{"formula": "HoAu3", "sg": "No. 59", "xc": "DFT (r2SCAN)", "volume [Å³/atom]": 19.5, "lab value": "volume = 19.13 Å³/atom (diffraction)"}
{"formula": "Li2BaAu3", "sg": "No. 63", "xc": "r2SCAN+rVV10", "volume [Å³/atom]": 21.6}